Calculated properties

compound	symmetry	system	functional	remark	result	lab value
A15 vanadium-gallium	-	+3.6% shear strain between [110] and [001]	PET-MAD-S 1.6 (machine-learned potential)	-	lowest zone-centre optic mode frequency (negative when imaginary) 101.8 cm-1	-
trigonal Ti3VC2Ga2	P3m1	-	DFT-HSE06	-	average volume per atom 13 A^3/atom	-
rhombohedral Cs4BeSb2	R-3m	-	DFT-r2SCAN	-	calculated lowest direct band-gap energy E_dir 1.579 eV	-
TaNb5As2P4	Imm2	-3% biaxial strain in the (001) plane	PET-OMAD-S (machine-learned potential)	without LO-TO splitting	highest-frequency Γ mode without LO–TO splitting 398 cm-1	-
BaHBrCl	Pm	at 1 GPa	HISS+SOC	-	calculated energy band gap 6.9 eV	-
c-trizirconium tetranitride	-	-0.5% biaxial strain in the (110) plane	DFT-r2SCAN	without LO-TO splitting	highest-frequency Γ mode without LO–TO splitting 679 cm-1	-
trigonal TiSi3C4	P3m1	+0.8% uniaxial strain along [0001]	DFT-r2SCAN	-	unit-cell edge length a 3.123 Å; lattice parameter c 10.48 Å; density 3.379 g/cc; nearest-neighbor distance averaged over all atoms 1.910 Å; d_min(C–first shell) 1.889 Å; maximum first-shell bond length around carbon 2.092 Å	-
orthorhombic divanadium pentoxide	Pmmn	-1% biaxial strain in the (001) plane	optB88-vdW	-	calculated lowest direct band-gap energy E_dir 2.149 eV	unstrained V2O5 (Pmmn): smallest direct gap = 2.3 eV (powder, diffuse reflectance)
tetragonal Ba2Li	I4/mcm	on the lattice of Ba2Zn	DFT-HSE06	-	calculated energy band gap 0.0 eV	-
tetragonal LaMnCoGe2	I-4m2	-	DFT-r2SCAN	doubtful	net magnetic moment μ 0.5 μB/atom	-
rhombohedral Lu3MoO6	R-3	-	DFT-HSE06	-	max. atomic spin moment m_s 2.503 Bohr magnetons	-
trigonal ordered Cd3BeSe2.5Te1.5	P3m1	-	DFT-HSE06	-	calculated energy band gap 0.9 eV	-
Pt3TeS5	Cm	+3% uniaxial strain along [010], other dimensions held	BEEF-vdW	doubtful: it relaxed to a cell whose proportions differ from the given one's by over 8%	calculated energy band gap 0.4 eV	-
orthorhombic W2Ru3Ir3	Amm2	-	r2SCAN+SOC	-	electronic DOS in a window of about ±0.2 eV centered on the Fermi energy 0.476 states/eV per atom	-
tetragonal Y2LuFeO	P4/mmm	at 15 GPa	DFT-PBEsol	-	calculated energy band gap 0.0 eV	-
orthorhombic ReFeB2	Amm2	on the lattice of MnFeB2	SevenNet-l3i5 (machine-learned potential)	without LO-TO splitting	highest-frequency Γ mode without LO–TO splitting 800 cm-1	-
tetragonal ordered HfSi0.5Ge0.5O4	I-4m2	-	DFT-r2SCAN	without LO-TO splitting	highest-frequency Γ mode without LO–TO splitting 988 cm-1	-
cubic TiRuIrAl	F-43m	-	DFT-PBEsol	-	K_0 247 GPa	-
orthorhombic ordered Ge0.5Si0.5O2	Pmmm	-	DFT-HSE06	-	calculated lowest direct band-gap energy E_dir 5.220 eV	-
rhombohedral SrPbSn2O6	R3	-	HSE06+BSE	-	binding energy of the lowest zero-momentum exciton 0.472 eV; first bright exciton energy E_X 3.403 eV; index of refraction at 589 nm (excitons included) 2.233	-
chalcopyrite ZnSiSb2	-	-	DFT-PBEsol	-	K_0 57 GPa	-
orthorhombic TeSeO4	Pmc21	-	HSE06+D3(BJ)	-	calculated energy band gap 4.8 eV	-
orthorhombic Rb2Cu2HfS4	C222	+3% uniaxial strain along [001]	AM05	without LO-TO splitting	highest-frequency Γ mode without LO–TO splitting 386 cm-1	-
trigonal CdZn2SeTe2	P3m1	-	DFT-r2SCAN	-	average volume per atom 29 A^3/atom	-